Simulation summary

| compound | space group | system | theory | result | experimental value |
|---|---|---|---|---|---|
| chalcopyrite ZnSnAs₂ | - | on the r2SCAN+rVV10 structure | G₀W₀@HSE06 | calculated band gap 0.90 eV | band gap = 0.7 eV (polycrystal, thermal gap from Arrhenius slope of high-temperature conductivity) |
| Ti₂GaN MAX phase | - | - | BEEF-vdW | lattice constant a 3.015 Å; lattice constant c 13.362 Å | a = 3 Å (hexagonal) |
| chalcopyrite ZnSnP2 | I-42d | - | rev-vdW-DF2 | volume 22.9 Å³/atom | - |
| Ruddlesden–Popper Sr₃Ti₂O₇ | I4/mmm | - | HSEsol | lattice constant a 3.861 Å; lattice constant c 20.110 Å | a = 3.9 Å (Ruddlesden-Popper n=2) |
| monoclinic CsCdInTe₃ | C2/c | on the r2SCAN+rVV10 structure | mBJ | calculated least direct gap 2.03 eV | band gap = 1.78 eV (direct) |
| matlockite-type BaClF | P4/nmm | - | PBE0 | energy of formation -3.48 eV/atom | - |
| monoclinic Tl₂CeP₂S₇ | P2₁/c | - | PBE | energy of formation -0.75 eV/atom | - |
| Fe2B2O5 | P-1 | - | r2SCAN+D4 | lattice constant a 3.229 Å; lattice constant b 6.121 Å; lattice constant c 9.297 Å; cell angle α 104.10 degrees; cell angle β 90.10 degrees; cell angle γ 91.68 degrees | a = 3.231, b = 6.157, c = 9.355 Å (single crystal, single-crystal diffraction, on the paper's own axes) |